With DFT (LDA), we obtain for neutral Se on the Te site in CrSeTe (space group P3m1) (pure-element reservoirs, 27-atom supercell) (remark: doubtful: it includes the strain energy of another functional's geometry) a defect formation enthalpy ΔHf of -0.32 eV. Calculations on a neutral missing As atom (site 2 of 2) in Ga3PAs2 (space group P3m1) (pure-element reservoirs, 24-atom supercell) with DFT (PBE) yield a defect formation enthalpy ΔHf of 2.86 eV. With r2SCAN+D3(BJ), we obtain for Te substituting for P (site 1 of 3) in a sheet of GeP (1 in 18) (remark: doubtful: it includes the strain energy of another functional's geometry) a substitution energy E_sub of 1.13 eV. With HSE06@PBE, we obtain for a neutral missing N atom (site 8 of 16) in Si2GeN4 (space group P1) (supercell of 28 atoms) a computed max. energy gap near EF of 2.233 eV, a computed energy gap between occupied and unoccupied states of 1.327 eV, a M_tot per cell of 1 μB and a maximum spin magnetic moment on a single atom of 0.158 μB. Calculations on Ti2CGe MAX phase with DFT (PBE) yield an average DOS within approximately ±0.4 eV of the Fermi level of 0.425 states/eV per atom. With PBE0@PBE, we obtain for a two-dimensional crystal of Hf2ZrS2Se4 (space group Cm) (layer count 1) a conduction band minimum below the vacuum level of 4.41 eV. Calculations on TiPI (space group P3m1) with PBE+D3(BJ) yield a unit-cell edge length a of 3.646 Å and a c-axis length of 5.965 Å. Calculations on a (010)-oriented Ga3AlP2As2 surface (space group Cm) (9.9 Å thick film) with MACE-MPA-0 (machine-learned potential) yield a surface energy γ of 0.67 J m-2. Calculations on a (0001)-oriented beta-silicon nitride surface (7.3 Å thick film) with PBE+D3 yield a surface energy γ of 2.96 J m-2. When Si3N4 (phase not stated) is measured, the mean surface energy is 1.8 J/m² (clean powder surface). With PW91, we obtain for a (001)-oriented α-TiPt surface (19.3 Å thick film) (remark: doubtful: it includes the strain energy of another functional's geometry) a surface energy γ of 1.72 J m-2. Calculations on a neutral Se-on-S antisite in Y2SSe2 (space group P-6m2) (under -1% of biaxial strain in the (0001) plane (on the ordered crystal's own axes), 35-atom cell) with HSE06@PBE yield a computed max. energy gap near EF of 1.777 eV and a computed energy gap between occupied and unoccupied states of 1.777 eV. Calculations on neutral F at an interstitial site in graphite (carbon) (space group P6_3/mmc) (pure-element reservoirs, 48-atom supercell) with SevenNet-l3i5 (machine-learned potential) (remark: doubtful: it includes the strain energy of another functional's geometry) yield a defect formation enthalpy ΔHf of 0.62 eV. With WC, we obtain for a sheet of SnPb3S2Se2 (remark: doubtful) an ionization potential of 4.50 eV. With DFT (PBEsol), we obtain for a (110)-oriented SnGeSeTe surface (space group P4mm) (11.8 Å thick film) a mean distance to the closest neighbouring atom of 2.671 Å, a film thickness measured between the outermost atomic centers of 8.993 Å and a separation of the closest pair of atoms of 2.540 Å. Calculations on Fe on the Mo site (site 1 of 2) in Mo2V2SeTe7 (space group P3m1) (25% Fe doping) with r2SCAN+rVV10 yield a unit-cell edge length a of 3.555 Å, a c-axis length of 27.43 Å, a mean dopant-site bond length (CN = 6) of 2.614 Å and a relative change in mean atomic volume of -0.555 %. With r2SCAN+rVV10, we obtain for a film with its surfaces parallel to the (10-10) planes of scandium aluminum nitride (Sc2AlN3) (thickness ≈ 8 Å, indexed as {211} in the underlying cubic cell, Lu substituted for the outermost Sc) a conduction band minimum below the vacuum level of 2.88 eV. With RPBE, we obtain for the (100) surface plane of tantalum niobium carbide (TaNbC2) (space group C2/m) (4.4 Å thick film) a WF of 2.96 eV. With PBEsol+D3(BJ), we obtain for KNaTe (space group Pnma) a computed minimum direct band gap of 1.866 eV. With DFT (PBEsol), we obtain for a (110)-oriented cubic cadmium telluride surface (11.4 Å thick film) a conduction band minimum below the vacuum level of 3.96 eV. As measured, CdTe (F-43m) has an electron affinity of 4.28 eV. Calculations on the (11-20) surface of SnGeSSe (space group R3m) (4.0 Å film) with DFT (PBE) (remark: doubtful: it includes the strain energy of another functional's geometry) yield a surface energy γ of 0.23 J m-2. With r2SCAN+D3(BJ), we obtain for a two-dimensional crystal of tin zinc oxide (Sn3ZnO4) (space group Pmm2) (layer count 1) a computed minimum direct band gap of 2.964 eV. With SevenNet-0 (machine-learned potential), we obtain for potassium plumbate (space group Cmcm) a cell volume per atom of 19.8 Å3/atom. Experiment gives K2PbO3 (P63/mcm) a volume of 15.87 Å³/atom (diffraction). With PBE0, we obtain for Pb on the In site (site 2 of 3) in indium gallium telluride (In3GaTe4) (space group P3m1) (1 out of 12) (remark: doubtful) a M_tot per cell of 0.497 μB and a maximum spin magnetic moment on a single atom of 0.083 μB. Calculations on Mn on the Ti site in Heusler TiRu2Al (1 out of 8) with vdW-DF-cx yield a M_tot per cell of 2.153 μB and a maximum spin magnetic moment on a single atom of 2.433 μB. Calculations on a neutral missing Te atom in wurtzite magnesium telluride (space group P6_3mc) (36-atom host supercell, Te-rich regime) with DFT (LDA) (remark: doubtful: it includes the strain energy of another functional's geometry) yield a defect formation enthalpy ΔHf of 3.55 eV. Calculations on a two-dimensional crystal of ScSbSe2Te (space group R3m) (layer count 1) with DFT (LDA) (remark: doubtful: it includes the strain energy of another functional's geometry) yield a formation energy from the elements of -0.79 eV per atom. With BLYP, we obtain for a (110)-oriented triiron silicide surface (space group Fm-3m) (5.9 Å thick film) a WF of 4.19 eV. Calculations on the (100) surface of YAlO3 (space group Pnma) (10.7 Å film) with MACE-MPA-0 (machine-learned potential) yield a surface energy γ of 1.30 J m-2. With DFT (PBEsol), we obtain for the (100) surface of PdNiInSb (space group Pmn21) (5.5 Å film) a surface energy γ of 1.19 J m-2. Calculations on a two-dimensional crystal of Ga2TeSe (space group P-3m1) (2 monolayers) with PBE+D3(BJ) yield a mean distance to the closest neighbouring atom of 2.518 Å, a vertical height h between the lowest and highest atoms of 13.17 Å and an average layer spacing d_avg of 8.371 Å. Calculations on a sheet of SnSSe (space group P3m1) (4 layers) with PBE0@PBE (remark: doubtful) yield a conduction band minimum below the vacuum level of 5.10 eV. With DFT (PBE), we obtain for a (11-20)-oriented HgCd2S2Se surface (space group P3m1) (6.4 Å thick film) a conduction band minimum below the vacuum level of 4.36 eV.